Simulation summary

Within DFT (PBEsol), Ba2MgHgO4 [P2/m, monoclinic] is found to have an enthalpy of formation of -1.93 eV atom⁻¹.
silicon carbide [P-4m2, tetragonal] was studied in MS2, where its volume equals 10.5 Å³ per atom. In experiments on SiC (R3m), the volume is 10.35 Å³/atom (diffraction).